Calculated properties

Formula	Space group	System	measured	Theory	Remark	Result
ZrSnS4	-	sheet, +0.75% uniaxial strain in its plane, at right angles to a shortest lattice vector	-	GLLB-SC	-	computed minimum direct band gap 1.829 eV
ordered CdSe0.8Te0.2	I-4m2	-	-	Stillinger-Weber (force field)	-	cell volume per atom 28.9 Å^3/atom
ordered Sn0.25Ge0.5Si0.25O2	Cmm2	-2% biaxial strain in the (001) plane	-	DFT-PBE	-	directional harmonic mean hole mass ⟨1/mh*⟩⁻¹ 1.371 m_0; E_strained − E_unstrained 9.522 meV/atom; ⟨σ∥⟩ (tension positive) -7.501 GPa
Pb2CdSSe2	Immm	-	-	MACE-MPA-0 (machine-learned potential)	-	heat of formation -0.53 eV per atom
NbTaCo6	P4/mmm	-	-	DFT (LDA)	-	heat of formation -0.31 eV per atom
GaSe	P-6m2	-	-	CHGNet 0.3.0+D3(BJ) (machine-learned potential)	-	lowest q = 0 optical phonon frequency ν_opt (minus sign if imaginary) 16.88 cm^-1
ordered HgSe0.25Te0.75	P3m1	-	-	DFT-r2SCAN	without LO-TO splitting	highest optical phonon frequency at Γ 159 cm^-1
Bi3TiTe6	-	nanosheet	-	r2SCAN+rVV10	-	largest single-site spin moment (m_max) 0.885 Bohr magnetons
ordered W0.5Mo0.5STe	P-6m2	-	-	rev-vdW-DF2	-	heat of formation -0.53 eV per atom
1T-TiSe2	P-3m1	-	-	DFT-PBEsol	-	DOS within ~0.2 eV of EF 0.319 states/eV per atom; Fermi-surface average of vF 4.263 10⁵ m/s
SnMgSeTe	R3m	-	-	DFT (LDA)	-	cell volume per atom 31.0 Å^3/atom
CuCr2S4	P2/m	-	-	MACE-MPA-0 (machine-learned potential)	-	total energy with respect to the Fd-3m structure 106.4 meV/atom
WHfSTe3	P-3m1	-	-	DFT (LDA)	-	DOS within ~0.4 eV of EF 0.372 states/eV per atom
Re2Pb	I4/mmm	-	-	DFT-PBE	doubtful: it includes the strain energy of another functional's geometry	heat of formation 0.64 eV per atom
PbMnSe2	I41/amd	-	-	r2SCAN+rVV10	-	largest single-site spin moment (m_max) 4.442 Bohr magnetons
ZrCo2Sn	Fm-3m	on the lattice of TiCo2Sn	-	DFT-r2SCAN	-	DOS within ~0.2 eV of EF 0.186 states/eV per atom; Fermi-surface average of vF 5.197 10⁵ m/s; spin polarization near the Fermi level 99.88 %; isotropic shear modulus μ (Hill approximation) 117.4 GPa; Hill-averaged Young's modulus 304.3 GPa; second-order elastic constant C11 371.2 GPa
GaAlS3	Pmn21	-	-	MACE-MPA-0+D3(BJ) (machine-learned potential)	-	lowest q = 0 optical phonon frequency ν_opt (minus sign if imaginary) -89.93 cm^-1
cubic SrSnO3	Pm-3m	-	SrSnO3 (Pnma): volume = 13.07 Å³/atom (diffraction)	DFT (LDA)	-	cell volume per atom 13.2 Å^3/atom
In2GaSb2As	P3m1	-	-	PET-OMat-S (machine-learned potential)	-	cell volume per atom 32.2 Å^3/atom
La-123 (Ba2LaCu3O7)	-	-	a = 3.923, c = 11.782 Å (La-123 structure, X-ray diffraction, on the paper's own axes)	DFT-r2SCAN	-	cell length a 3.881 angstrom; cell parameter along the b axis 3.926 angstrom; length of lattice vector c 11.76 angstrom; crystal density 6.638 g cm⁻³; mean nearest-neighbor separation 2.105 angstrom
marcasite-type RuSb2	-	-1% biaxial strain in the (001) plane	RuSb2 (Pnnm): a = 5.951, b = 6.674, c = 3.179 Å (X-ray diffraction, on the paper's own axes); unstrained RuSb2 (loellingite, Pnnm): density = 9.063 g/cm³ (298 K)	DFT-r2SCAN	-	cell length a 5.917 angstrom; cell parameter along the b axis 6.646 angstrom; length of lattice vector c 3.232 angstrom; crystal density 9.004 g cm⁻³; mean nearest-neighbor separation 2.618 angstrom; shortest Ru–neighbor distance in the first coordination shell 2.618 angstrom
GeSi3C3Sn	Cm	-	-	DFT-PBEsol	-	cell volume per atom 13.8 Å^3/atom
La2Sc2PbSi	I4mm	on the lattice of La2Sc2GeSi	-	DFT-PBE	-	DOS within ~0.2 eV of EF 1.238 states/eV per atom
β-Sn3N4	-	-	-	PET-MAD-S 1.6 (machine-learned potential)	-	lowest q = 0 optical phonon frequency ν_opt (minus sign if imaginary) 42.13 cm^-1